Calculated properties

Ag2Ga2SeS3 [C2, No. 5] was studied in DFT (r2SCAN), where its average volume per atom equals 22 Å3/atom.
barium holmium iron sulfide (BaHo2FeS5) [I4/mcm, No. 140] was studied in DFT (r2SCAN), where its average volume per atom equals 22 Å3/atom.
Within r2SCAN+rVV10, bismuth tin selenide (Bi2Sn3Se6) [R-3m, No. 166] is found to have an average volume per atom of 28 Å3/atom.
calcium osmium nitride (Ca4OsN4) [P-1, No. 2] was studied in DFT (r2SCAN), where its average volume per atom equals 15 Å3/atom.
Mg16TiGe7Si8N32 [Cm, No. 8] was studied in r2SCANh, where its average volume per atom equals 11 Å3/atom.
Within DFT (r2SCAN), NbZnAl2 [P4/mmm] is found to have an average volume per atom of 15 Å3/atom.
Experimentally, Ag3Sb (Pmmn) has a volume of 19.03 Å³/atom (diffraction). silver antimonide (Ag3Sb) [Pmmn, No. 59] was studied in DFT (r2SCAN), where its average volume per atom equals 20 Å3/atom.
KAs4O6(N3) [P6/mmm, No. 191] was studied in hybrid DFT (HSE06), where its average volume per atom equals 17 Å3/atom.